(11-20) AuBa2O2I surface in R-3m, no. 166, thickness t = 10.8 Å by DFT-PBEsol => EA 1.93 eV
(100) BiMgRb surface in P4/nmm, no. 129, thickness t = 12.4 Å by HISS => EA 2.74 eV
(11-20) BiCuSr surface in P63/mmc, no. 194, thickness t = 6.9 Å by DFT-r2SCAN => EA 3.62 eV
CrAlSe3 in P21/m, sheet, 1 layer by rVV10 => EA 4.78 eV
In5AsSb4 in I-4, (100) surface, 15.2 Å film by HISS+SOC => EA 3.50 eV
SnCd2Br6 in C2/m, no. 12, two-dimensional crystal, 2-layer slab by optB86b-vdW => EA 4.10 eV
Cd2HgTe3, (010) film, about 14 Å thick ({110} on the underlying cubic axes) by DFT-r2SCAN => EA 4.07 eV
(11-20) ScRbTe2 surface in P63/mmc, no. 194, thickness t = 6.4 Å by HISS+SOC => EA 2.62 eV
ZnSr2PAs, film, in (100) orientation,, thickness ≈ 14 Å, indices referred to the ordered cell, N substituted for the outermost P by EV93 => EA 1.70 eV
(10-10) strontium telluride surface in P63/mmc, no. 194, thickness t = 11.9 Å by DFT-PBEsol => EA 3.40 eV; vs observed: SrTe (Fm-3m): electron affinity = 2.4 eV (temperature dependence of conductivity and thermionic emission)
ordered PtSe1.5Te0.5 in P21/m, no. 11, two-dimensional crystal, 1L by HSE06+D3(BJ) (remark: doubtful: this k-mesh is coarse for a metal) => EA 4.70 eV
(11-20) PbGaIO6 surface in P312, no. 149, thickness t = 5.2 Å by DFT-r2SCAN => EA 4.17 eV
(001) LuLiS2 surface in I41/amd, no. 141, thickness t = 8.1 Å by r²SCAN+D3(BJ) => EA 3.05 eV
NiRb2H4, film, in (100) orientation,, slab thickness of about 9 Å, surface indexed in the ordered cell by LDA+U => EA 2.32 eV
(11-20) Cd3MgSTe3 surface in P3m1, no. 156, thickness t = 8.9 Å by DFT (LDA) => EA 4.02 eV
ruthenium diselenide in C2/m, no. 12, two-dimensional crystal, 1L by rVV10 => EA 4.51 eV
MgAuP in P3m1, (11-20) surface, 8.2 Å film by DFT-r2SCAN => EA 3.98 eV
(110) wolframite-type scandium tantalate surface in P2/c, no. 13, thickness t = 3.7 Å by DFT-PBEsol => EA 3.27 eV
(010) AlGa2AsSe3 surface in Cm, no. 8, thickness t = 5.8 Å by DFT-PBEsol (remark: doubtful: the cell's symmetry or starting geometry may have kept it from a lower structure) => EA 4.49 eV
CdGeN2 in Pna21, (010) surface, 3.4 Å film by DFT-HSE06 => EA 3.75 eV
Bi2SSeI2, sheet by DFT-r2SCAN (remark: doubtful) => EA 4.42 eV
(10-10) potassium chromium disulfide surface in P-3m1, no. 164, thickness t = 6.2 Å by HSE12 => EA 3.48 eV
(110) Al2GeTe surface in I-42d, no. 122, thickness t = 19.0 Å by MS-PBEl => EA 4.13 eV
(010) BiInS2 surface in C2/m, no. 12, thickness t = 5.6 Å by DFT-HSE06 => EA 4.35 eV
scrutinyite (lead dioxide), (010) slab, thickness t = 14.8 Å by DFT-PBEsol => EA 7.15 eV
(100) cesium uranate surface in I4/mmm, no. 139, thickness t = 6.6 Å by PBEsol+U => EA 1.91 eV
PtSn4S3Se7 in Cm, no. 8, two-dimensional crystal, 1L by rev-vdW-DF2 (remark: doubtful) => EA 5.30 eV
Hf3S3Se2Te, two-dimensional crystal by DFT (LDA) => EA 5.14 eV
BiSbSeTe2 in R-3m, no. 166, two-dimensional crystal, 1L by r²SCAN+D4 (remark: doubtful) => EA 4.34 eV
(11-20) AlZnAsS surface in R3m, no. 160, thickness t = 7.8 Å by r²SCAN+rVV10 => EA 3.59 eV
CoFCl in P21/m, no. 11, two-dimensional crystal, 2-layer slab by rVV10 => EA 5.95 eV
uranyl fluoride in R-3m, no. 166, two-dimensional crystal, 2-layer slab by r²SCAN+rVV10+SOC => EA 6.82 eV